DFT results

Task: estimate the r²SCAN result for GaSeTe (P1).
Answer: volume 28.1 Å³ per atom

Q: What does r²SCAN give for Pb4S2SeTe (I-42m) (on the lattice of Hg4S2SeTe)?
A: The density of states within about 0.2 eV of the Fermi level is 0.221 states/eV per atom.

Q: What does PBEsol give for SnZnAu2S4 (#121)?
A: The volume is 22.2 Å³ per atom.

Q: What does r2SCAN+D3(BJ) give for CS14 (#166) (0.5 GPa)?
A: The volume is 24.6 Å³ per atom.
Measurements on CS14 (R-3m) at ambient pressure find a volume of 25.30 Å³/atom (diffraction).

Task: estimate the r2SCAN+rVV10 result for SnCr2C (#160).
Answer: formation energy 0.07 eV per atom

Task: estimate the vdW-DF-C09 result for Tl4Pt3IrSr2 (#115).
Answer: formation energy -0.23 eV per atom

Q: What does PBEsol give for Zn4S3Te (#6)?
A: The theoretical smallest direct gap is 0.797 eV.

Q: What does PBEsol give for ScSbGa2O6 (#146)?
A: The volume is 11.2 Å³ per atom.

Q: What does vdW-DF2 give for SnGeO4 (I-4)?
A: The elastic constant C33 is 24.55 GPa, the elastic constant C44 is 10.12 GPa, the Poisson's ratio (Hill average) is 0.318, the longitudinal speed of sound in a polycrystal is 2.947 km/s, the transverse speed of sound in a polycrystal is 1.521 km/s and the elastic Debye temperature is 187.6 K.

Q: What does TASK give for GeBi2Te4 (#166) (-3.6% strain along [11-20], no Poisson relaxation)?
A: The hole mass (harmonic mean over directions) is 0.125 m_e.

Q: What does PBEsol give for RbK2Cu3Sb2 (R-3m) (on the lattice of RbK2Cu3As2)?
A: The bulk modulus is 41 GPa.

Q: What does HLE16 give for TiPb4Ba2O8 (#139)?
A: The median energy of the optical transitions is 5.115 eV.

Task: estimate the PBEsol result for AgBSe2 (#15).
Answer: theoretical band gap 0.62 eV

Q: What does BLYP give for Al2AgS4 (#111) (+1.5% (001) biaxial strain, out-of-plane dimension fixed)?
A: The density of states within about 0.2 eV of the Fermi level is 0.771 states/eV per atom, the energy relative to the unstrained cell is 2.954 meV/atom and the mean in-plane stress, positive in tension is 1.355 GPa.

Task: estimate the PBEsol result for LaIn3 (Pm-3m) (on the lattice of CaIn3) (remark: without LO-TO splitting).
Answer: highest zone-center phonon 158 cm⁻¹

Task: estimate the PBE0 result for C8H10Se4 (#4).
Answer: theoretical smallest direct gap 3.191 eV

Q: What does GLLB-SC give for CSe2 (carbon diselenide) (#136)?
A: The theoretical band gap is 3.74 eV.

Task: estimate the PBEsol result for Ca2CuO3 (dicalcium cuprate) (#71).
Answer: volume 12.3 Å³ per atom
In experiments on it, the volume is 12.56 Å³/atom (diffraction).

Task: estimate the GW (G0W0@PBE) result for Tl3AsS3 (#160) (+1.6% (0001) biaxial strain, out-of-plane dimension fixed).
Answer: theoretical band gap 1.46 eV

Q: What does r²SCAN give for La4PdPt3Si4 (C2) (+2% biaxial strain in the (001) plane, other dimensions held)?
A: The density of states within about 0.4 eV of the Fermi level is 0.608 states/eV per atom, the energy relative to the unstrained cell is 13.36 meV/atom and the mean in-plane stress, positive in tension is 4.653 GPa.

Task: estimate the HSE06+D3 result for AsOF (#9) (4 GPa).
Answer: theoretical smallest direct gap 5.415 eV

Task: estimate the DD-r2SCANH result for ZrNaPO5 (#15) (biaxial ε∥ = +1.2%, (001) plane).
Answer: onset of strong absorption (10 per μm) 7.911 eV, reflectance at 589 nm 6.044 %, refractive index at 589 nm 1.652, extinction coefficient at 589 nm 0.000, refractive index at 193 nm 1.853 and extinction coefficient at 193 nm 0.000

Task: estimate the PBEsol result for Al3CuP2Te2 (#115).
Answer: formation energy -0.40 eV per atom

Q: What does LDA give for TaTi5Sb2 (#115) (remark: doubtful: it includes the strain energy of another functional's geometry)?
A: The formation energy is -0.38 eV per atom.

Task: estimate the PBEsol result for Mo13Ti2Ta (#123) (remark: doubtful).
Answer: density of states within about 0.4 eV of the Fermi level 0.589 states/eV per atom

Q: What does PBEsol+D3 give for wurtzite gallium(III) phosphide (#186) (+1.12% [1-100]/[11-20] shear strain) (remark: doubtful)?
A: The electron effective mass is 0.18 electron masses.
Experiment gives GaP (F-43m) an electron mass of 0.25 m_e (n-type, cyclotron mass, B along [100], pulsed-field cyclotron resonance).

Task: estimate the PBEsol result for AgNi2Sc3 (#123) (biaxial ε∥ = +2.4%, (100) plane).
Answer: volume 16.9 Å³ per atom

Q: What does HSEsol give for double perovskite CoFeLa2O6 (#148)?
A: The onset of strong absorption (10 per μm) is 3.529 eV, the reflectance at 589 nm is 18.73 %, the refractive index at 589 nm is 2.526, the extinction coefficient at 589 nm is 0.000, the refractive index at 193 nm is 1.943 and the extinction coefficient at 193 nm is 0.778.

Task: estimate the HSEsol result for PdAg3 (P63/mmc).
Answer: theoretical band gap 0.00 eV

Task: estimate the PBEsol result for Al2PtFe (#123).
Answer: bulk modulus 201 GPa

Task: estimate the LDA result for NiZrGe (#62).
Answer: density of states within about 0.4 eV of the Fermi level 0.492 states/eV per atom

Task: estimate the HSE06+D3(BJ) result for Zr3Se2 (#139).
Answer: elastic constant C33 111.4 GPa, elastic constant C44 70.37 GPa, Poisson's ratio (Hill average) 0.232, longitudinal speed of sound in a polycrystal 5.253 km/s, transverse speed of sound in a polycrystal 3.104 km/s and elastic Debye temperature 377.2 K